## Al₄C₃ [C2/m], Ge incorporated on the Al sublattice (site 1 of 2), +1.2% biaxial strain in the (112̄0) plane, 1/16 doping
GGA-PBE results
lattice constant a: 5.879 Å
lattice constant b: 3.342 Å
lattice constant c: 8.698 Å
mean distance from the doped site to its 4 nearest neighbours: 2.031 Å
change in volume per atom: -0.024 %

## defect chalcopyrite Ga₂Te₄Zn
GGA-PBE results
lattice constant a: 6.067 Å
lattice constant c: 12.02 Å
lab value: a = 5.937, c = 11.87 Å (defect chalcopyrite, 298 K, structure assignment uncertain)

## argutite (GeO₂)
GGA-PBEsol results
lattice constant a: 4.426 Å
lattice constant c: 2.887 Å
lab value: a = 4.396 Å (298 K, X-ray powder diffraction)

## Fe2B [I4/mcm], C substituting for B, 6.25% C
GGA-PBEsol results
lattice constant a: 4.972 Å
lattice constant c: 4.168 Å
mean distance from the doped site to its 10 nearest neighbours: 2.115 Å
change in volume per atom: -0.207 %

## C₂TaZr [P4/mmm]
GGA-PBE results
lattice constant a: 3.244 Å
lattice constant c: 4.561 Å
density: 10.25 g/cm³
mean distance to the nearest neighbour: 2.280 Å
shortest distance between two atoms: 2.280 Å

## ilmenite-type BiNaO₃, Cd incorporated on the Na sublattice, 1 out of 6
r²SCAN results
lattice constant a: 5.649 Å
change in volume per atom: 0.605 %

## Al2PAs [P3m1], Ge substituting for Al (site 3 of 6), 1 in 24
r²SCAN results
lattice constant a: 3.941 Å
lattice constant c: 19.42 Å
mean distance from the doped site to its 4 nearest neighbours: 2.476 Å
change in volume per atom: 0.288 %

## MgZnSi2O6 [R3]
DFT-LDA results
lattice constant a: 4.719 Å
lattice constant c: 13.54 Å

## HfSe₆Sn₂ [C2/m]
PBE+D3(BJ) results
lattice constant a: 13.96 Å
lattice constant b: 3.795 Å
lattice constant c: 8.844 Å
density: 6.480 g/cm³
mean distance to the nearest neighbour: 2.698 Å
β of the conventional cell: 103.3 °

## HgMgSe₂ [P6₃mc], Te incorporated on the Se sublattice (next to 1 Hg and 3 Mg), 1 out of 16
r²SCAN results
lattice constant a: 4.320 Å
lattice constant c: 14.02 Å
mean distance from the doped site to its 4 nearest neighbours: 2.756 Å
change in volume per atom: 1.498 %

## Co₈Ir₃Ni₃ [P3m1], Fe incorporated on the Co sublattice (site 2 of 8), x_Fe = 12.5%
GGA-PBE results
lattice constant a: 2.606 Å
mean distance from the doped site to its 12 nearest neighbours: 2.564 Å
change in volume per atom: 0.555 %

## MgCd [P3m1]
GGA-PBE results
lattice constant a: 3.224 Å
lattice constant c: 14.86 Å